First-principles data

| crystal | space group | system | observed | method | remark | average volume per atom [Å3/atom] |
|---|---|---|---|---|---|---|
| rutile GeO2 | P4_2/mnm, no. 136 | external pressure of 4 GPa | GeO2 (P42/mnm) at ambient pressure: volume = 9.21 Å³/atom (diffraction) | LDA | - | 9.1 |
| rutile SnO2 | - | (110) plane strained biaxially by -2% | unstrained SnO2 (P42/mnm): volume = 11.91 Å³/atom (diffraction) | r²SCAN | - | 11.7 |
| Fe3CoPt2 | P3m1 | - | - | PBEsol | doubtful: the run may have ended in a false, metastable or unconverged electronic or spin state | 12.4 |
| W2V2S7Se | Pm, no. 6 | - | - | rev-vdW-DF2 | - | 18.1 |
| Pd2Ni2SiGe3 | Pm, no. 6 | - | - | MACE-MPA-0 (machine-learned potential) | - | 14.7 |
| InAlN2 | R-3m | -0.5% biaxial strain in the (0001) plane | - | WC | - | 10.4 |
| CaIrS2O | Cmcm, no. 63 | external pressure of 2.5 GPa | - | MACE-MPA-0+D3(BJ) (machine-learned potential) | - | 15.5 |
| Fe2Pt3Ni3 | Pmm2 | +2.4% biaxial strain in the (001) plane | - | PBE | - | 13.6 |
| PbWS2Se2 | P2/m, no. 10 | uniaxially strained by +0.8% along [001] | - | rev-vdW-DF2 | - | 23.0 |
| Li6In5Al | P3m1, no. 156 | - | - | PBE | - | 19.6 |
| Ge | - | external pressure of 3 GPa | Ge (Fd-3m) at ambient pressure: volume = 22.64 Å³/atom (298 K, diffraction) | GFN1-xTB (tight binding) | - | 23.5 |
| trigonal Y2O2S | - | (11-20) plane strained biaxially by +1% | - | PBE | - | 16.8 |
| La2Ni5Cu5 | Amm2 | - | - | PBE | - | 15.1 |
| Si3P4 | P6_3/m, no. 176 | external pressure of 2 GPa | - | optB88-vdW | - | 21.8 |
| CsRbMgSe2 | P-4m2, no. 115 | - | - | r²SCAN | - | 35.5 |
| Cs3ZnCl5 | I4/mcm, no. 140 | uniaxially strained by +0.5% along [100] | unstrained Cs3ZnCl5 (I4/mcm): volume = 34.39 Å³/atom (292 K, diffraction) | PBEsol | - | 33.3 |
| β-Ge3N4 | P6_3/m, no. 176 | uniaxially strained by +1.6% along [0001] | - | PBE | - | 12.9 |
| NbWS3Se | P3m1, no. 156 | (0001) plane strained biaxially by -2.4% | - | GFN1-xTB (tight binding) | - | 16.3 |
| In7GaP4As4 | Pmm2, no. 25 | - | - | PBE | - | 27.2 |
| C15 LuAl2 | - | (001) plane strained biaxially by +1.5% | - | PBE | - | 19.9 |
| ZnAl2O4 spinel | Fd-3m | -1.6% biaxial strain in the (001) plane | unstrained ZnAl2O4 (Fd-3m): volume = 9.46 Å³/atom (diffraction) | PET-OMAD-S+D3(BJ) (machine-learned potential) | - | 9.2 |
| BN | P-6m2 | at 2 GPa | BN (F-43m) at ambient pressure: volume = 5.91 Å³/atom (diffraction) | rVV10 | - | 8.7 |
| In7N2P3As2 | Cm | -0.5% biaxial strain in the (010) plane | - | MACE-MPA-0+D3(BJ) (machine-learned potential) | - | 22.9 |
| In3As2Sb | Cm | - | - | PBE+D4 | - | 30.9 |
| cubic perovskite NaNbO3 | - | - | volume = 12.24 Å³/atom (diffraction) | PBE | - | 12.6 |
| Sc4YN5 | I4/mmm, no. 139 | uniaxially strained by +1% along [001] | - | PBEsol | - | 11.9 |
| PtCu3Al8 | C222 | +1.5% biaxial strain in the (001) plane | - | PET-OMat-S (machine-learned potential) | - | 15.5 |
| Co2GeSi | Pmn21 | - | - | SevenNet-l3i5 (machine-learned potential) | - | 12.5 |
| Pb3CdSe4 | C2/m | - | - | GFN1-xTB (tight binding) | - | 25.6 |
| HfTaGeO6 | Imm2, no. 44 | - | - | PBEsol | - | 10.2 |
| Nb2WCN2 | Pm, no. 6 | - | - | r²SCAN | - | 11.4 |
| alpha-Ti3C2Si | - | (0001) plane strained biaxially by +1.6% | unstrained Ti3C2Si (P63/mmc): volume = 12.06 Å³/atom (diffraction) | CHGNet 0.3.0 (machine-learned potential) | - | 12.3 |